ScTaPd2Ga2 (space group Pmc21)
functional: PBEsol
formation energy: -0.6 eV per atom

BiCu3S3 (space group R-3), -0.8% biaxial strain in the (0001) plane
functional: PET-OMAD-S+D3(BJ) (machine-learned potential)
volume: 17 Å³ per atom
observed: unstrained BiCu3S3 (P212121): volume 19.26 Å³/atom (diffraction)

MnFeNi6 (space group Fm-3m)
functional: MEAM (force field)
longitudinal speed of sound in a polycrystal: 5.716 km/s
transverse speed of sound in a polycrystal: 2.970 km/s
elastic Debye temperature: 441.4 K

Ba2SnTiO6 (space group Fm-3m)
functional: GW (G₀W₀@PBE)
calculated band gap: 4.2 eV